DFT results

compound	symmetry	system	method	compression modulus [GPa]	expt.
TaRhCo2	P4/mmm	-	PET-OMAD-S (machine-learned potential)	244	-
TiH2	I4/mmm	constrained to the HfH2 lattice	DFT (LDA)	64	TiH2 (I4/mmm): bulk modulus 146 GPa (powder, synchrotron X-ray diffraction in a diamond anvil cell to 34 GPa)
Ni4ZrHfSi4	Cmmm	-	PET-OMAD-S (machine-learned potential)	172	-
HgZn2SSe2	I-4m2	-	DFT (PBEsol)	64	-
Heusler GaCu2Sc	-	-	DFT (LDA)	134	-
CaCl2	Fm-3m	-	PET-OMAD-S (machine-learned potential)	43	-
SnPd2Li	Fm-3m	-	DFT (PBEsol)	126	-
GaCaGeH	P3m1	-	DFT (PBEsol)	56	-
zincblende AlSb	-	ε_[001] = -1.5%, uniaxial	DFT (PBEsol)	55	unstrained AlSb (F-43m): bulk modulus 58.2 GPa
KYS2	R-3m	-0.75% biaxial strain in the (0001) plane	DFT (PBEsol)	49	-
TaTiSi2	P4/mmm	-	DFT (PBEsol)	147	-
monoclinic NbLaO4	-	at 4 GPa	PET-OMAD-S (machine-learned potential)	116	NbLaO4 (C2/c): bulk modulus 111 GPa (high-pressure study to 3.3 GPa)
antifluorite Li2Se	Fm-3m	-	DFT (LDA)	39	-
wurtzite CdS	-	-	WC	69	bulk modulus 64.3 GPa
TaTi2C2N	P-3m1	-	DFT (PBEsol)	299	-
Al3SrBa2Si3H3	R3	-	DFT (PBEsol)	54	-